crystal	space group	case	functional	remark	result	experiment
SnLiCo₂	Fm-3m, #225	in the Co₂FeSn lattice	HSE06 hybrid DFT	-	D(E) averaged from about 0.2 eV below to about 0.2 eV above EF 0.269 states/eV per atom; spin polarisation near the Fermi level -23.11 %; highest spin moment of any atom 1.858 μ_B	-
Cu2HgPbS4	I-42m	+1% biaxial strain in the (001) plane	HSE06 hybrid DFT	-	calculated band gap Eg 0.00 eV	-
TlIrHfMg	F-43m, #216	-	r2SCAN meta-GGA	-	calculated density 13.78 g/cc; nearest-neighbor distance averaged over all atoms 2.862 Å; lattice parameter a 6.610 Å; avg. NN distance at the Tl site (8 neighbors) 2.862 Å	-
TiAgCuFr₂S₄	C222, #21	uniaxial strain ε = +1% along [010]	r2SCAN meta-GGA	-	lowest optical phonon frequency at Γ (imaginary shown as negative) 19.95 1/cm; relative permittivity εr (electronic contribution, averaged over directions) 4.857; polarization-averaged long-wavelength refractive index 2.204	-
LaTaO4	Cmc21	-	DFT (PBEsol)	-	low-frequency dielectric constant 45.7	LaTaO4 (monoclinic P21/c): static permittivity 21.2 (ceramic, 300 K, infrared reflectivity fit)
rock-salt LaS	Fm-3m, #225	-	r2SCAN meta-GGA	-	volume 25.5 Å³ per atom	volume 24.24 Å³/atom (diffraction)
HfTiZr6Pd4	I4mm	-	PET-OMat-S (machine-learned potential)	-	compression modulus 119 GPa	-
Mo₂LaSi₂C	P4/mmm, #123	-	DFT (PBEsol)	without LO-TO splitting	ω_max(Γ) 549 1/cm	-
Ba2Ga3Si	P6/mmm	-2% biaxial strain in the (11-20) plane	r2SCAN meta-GGA	-	D(E) averaged from about 0.4 eV below to about 0.4 eV above EF 0.434 states/eV per atom; strain energy 7.907 meV atom⁻¹; mean in-plane stress (negative in compression) -2.327 GPa	-
Pr₂LiO₃H	Immm, #71	-	DFT (PBEsol)	-	lattice parameter a 3.425 Å; cell length b 3.662 Å; lattice constant c 12.39 Å; calculated density 7.219 g/cc; nearest-neighbor distance averaged over all atoms 2.035 Å	a = 3.51, b = 3.707, c = 12.727 Å (298 K, neutron powder diffraction, on the paper's own axes)
MoTeS₄	P2/m, #10	+3% biaxial strain parallel to (100)	HSE06 hybrid DFT	-	highest spin moment of any atom 1.909 μ_B	-
ordered SrBr₀.₇₅Cl₁.₂₅	Pm, #6	shear strain of +5.4% between the [100] and [010] directions	HSE06 hybrid DFT	-	calculated band gap Eg 6.17 eV	-
ordered Mg₀.₅Cd₀.₅Se₀.₂₅S₀.₇₅	Pmm2, #25	-	r2SCAN meta-GGA	-	mean bond length at the Se site for 6-fold coordination 2.728 Å	-
ordered Zr₃.₅Ti₀.₅CN	Imm2, #44	-	PET-MAD-S 1.6 (machine-learned potential)	-	highest Γ-point phonon frequency of the simulation cell 600.2 1/cm; ΔE_mix vs. Cmmm Zr₄CN and Cmmm Ti₄CN 26.06 meV atom⁻¹	-
GdNaSe₂	R-3m, #166	-2.4% biaxial strain parallel to (0001)	HSE06 hybrid DFT	-	volume 25.5 Å³ per atom	-
SnC	P4₂/mnm, #136	-	GAM	-	calculated smallest direct gap 1.033 eV	-
Si7C	P-4m2	-2.4% biaxial strain in the (110) plane	DFT (PBEsol)	-	lowest optical phonon frequency at Γ (imaginary shown as negative) 86.51 1/cm; lattice thermal conductivity at room temperature, averaged over x, y and z 31.34 W/(m·K); phonon thermal conductivity perpendicular to the c-axis at room temperature 35.88 W/(m·K); lattice thermal conductivity parallel to c (300 K) 22.27 W/(m·K); directionally averaged lattice thermal conductivity at room temperature without isotope scattering 32.11 W/(m·K)	-
BiCa₂Br	R-3m, #166	uniaxial strain ε = -1% along [0001]	DFT (PBEsol)	-	volume 31.5 Å³ per atom	-
InRh₄ZrMg₂	P4/mmm, #123	-	r2SCAN meta-GGA	-	e-ph resistivity at room temperature (I ∥ ab) 6.859 μΩ cm; c-axis electron-phonon resistivity at room temperature 5.887 μΩ cm; electron-phonon mass enhancement parameter λ 0.089; electronic mean free path ℓ at room temperature 39.12 nm	-
ordered In₀.₇₅Al₀.₂₅P₀.₅Sb₀.₅	P3m1, #156	-	HISS	-	volume 28.2 Å³ per atom	-
ordered GaAs₀.₂₅P₀.₂₅Sb₀.₅	I-4, #82	under uniaxial strain of +1.5% in the [100] direction, other dimensions fixed	HSE06 hybrid DFT	-	nearest-neighbor distance averaged over all atoms 2.477 Å; smallest first-neighbour distance of gallium 2.405 Å; longest Ga–X distance (X = first-shell neighbor) 2.661 Å	-
ordered Mg₀.₂₅Cd₀.₅Hg₀.₂₅Te	Amm2, #38	-	r2SCAN meta-GGA	without LO-TO splitting	ω_max(Γ) 250 1/cm	-
3R-NbS₂	-	-	rVV10	-	volume 20.0 Å³ per atom	-
Cu₂ScInO₂Te₂	P4mm, #99	-	DFT (PBEsol)	-	D(E) averaged from about 0.2 eV below to about 0.2 eV above EF 0.243 states/eV per atom	-